r2SCAN+rVV10 run on BaMgO2 (space group P4/mmm) finished: formation energy per atom = -2.25 eV per atom
SevenNet-l3i5 (machine-learned potential) run on tetragonal CoLi2Sr2O2Se2 (space group I4/mmm, tetragonal) (remark: doubtful: it relaxed to a cell whose proportions differ from the given one's by over 8%) finished: volume = 17.6 Å³/atom
TASK run on orthorhombic CdCaBaAs2 (space group Cmc21, orthorhombic) finished: computed minimum direct band gap = 1.771 eV
HSE06 hybrid DFT run on monoclinic Ti3Si5Ge (space group C2, monoclinic) finished: computed energy band gap = 0.00 eV
rev-vdW-DF2 run on orthorhombic BTe (space group Fmm2, orthorhombic) (remark: doubtful) finished: electron effective mass m* = 0.30 m₀
r2SCAN+rVV10 run on triclinic C14H16Cu2N8S4 (space group P-1, triclinic), under 1.5 GPa pressure finished: volume = 9.9 Å³/atom; vs lab value: C14H16Cu2N8S4 (P-1) at ambient pressure: volume = 11.05 Å³/atom (100 K, diffraction)
DFT (PBEsol) run on tetragonal SnCdSTe (space group I-4m2, tetragonal) finished: formation energy per atom = -0.33 eV per atom
r2SCAN meta-GGA run on rhombohedral Ga3In4P3As4 (space group R3m, rhombohedral), under 3 GPa pressure finished: volume = 23.9 Å³/atom
PET-OMat-S (machine-learned potential) run on orthorhombic InB4Sb5 (space group Imm2, orthorhombic) finished: formation energy per atom = 0.41 eV per atom
r2SCAN+D3(BJ) run on triclinic C4H5IN2O (space group P-1, triclinic), (010) plane strained biaxially by -4.5% finished: volume = 11.1 Å³/atom; vs lab value: unstrained C4H5IN2O (P-1): volume = 12.42 Å³/atom (296 K, diffraction)
r2SCAN meta-GGA run on hexagonal Mn4GeC2As (space group P-6m2, hexagonal) (remark: doubtful) finished: formation energy per atom = -0.08 eV per atom
SCC-DFTB+LJ (tight binding) run on triclinic C26H34N4 (space group P-1, triclinic), under 3 GPa pressure finished: electron effective mass m* = 4.87 m₀
r2SCAN meta-GGA run on V10Si6C (space group P-31m) finished: theoretical density = 5.466 g/cc, mean distance to the closest neighbouring atom = 2.281 Å, unit-cell edge length a = 7.103 Å, c-axis length = 4.798 Å, average distance from the V site to its first coordination shell = 2.394 Å
r2SCAN meta-GGA run on trigonal Ga8P4As3Sb (space group P3m1, trigonal) finished: formation energy per atom = -0.41 eV per atom
HSE06 hybrid DFT run on CaLaGdCu6 (space group P6/mmm) finished: mean density of states in a window of roughly ±0.4 eV centred on E_F = 0.478 states/eV per atom, near-E_F spin polarization = 7.05 %, maximum site-projected spin moment = 7.265 μ_B
r2SCAN meta-GGA run on monoclinic ZnHgMg2Se3S (space group Cm, monoclinic), under 4.5 GPa pressure finished: volume = 23.4 Å³/atom
HSE06 hybrid DFT run on monoclinic CdAuKS2 (space group P2/c, monoclinic), uniaxial strain ∥ [100]: +0.5% finished: electron effective mass m* = 0.41 m₀
MACE-MPA-0 (machine-learned potential) run on orthorhombic Cd2Ni3Ir3 (space group Pmmm, orthorhombic) finished: volume = 14.4 Å³/atom
DFT (PBEsol) run on Hf4Pt2In5 (space group P2/m) finished: volume = 20.5 Å³/atom
vdW-DF-cx run on tetragonal triiron aluminide (space group I4/mmm, tetragonal), (001) plane strained biaxially by -3% finished: total magnetic moment per atom = 1.50 μB per atom; vs lab value: unstrained Fe3Al (Fm-3m): saturation moment per atom = 1.3 μB
r2SCAN meta-GGA run on CuNiO2 (space group I4122) finished: mean density of states in a window of roughly ±0.2 eV centred on E_F = 0.642 states/eV per atom
r2SCAN meta-GGA run on monoclinic Ga2In3As5 (space group C2, monoclinic) finished: volume = 26.0 Å³/atom
PET-MAD-S 1.6 (machine-learned potential) run on tetragonal GaTaY (space group P4/nmm, tetragonal) finished: stiffness matrix element C11 = 98.11 GPa, stiffness matrix element C12 = 109.1 GPa, stiffness matrix element C13 = 30.98 GPa, stiffness matrix element C33 = 81.69 GPa, stiffness matrix element C44 = 38.06 GPa
LDA+SOC run on cubic bismuth nickelate (space group Pm-3m, cubic) (remark: doubtful: it includes the strain energy of another functional's geometry) finished: ΔE relative to R-3c = 75.21 meV per atom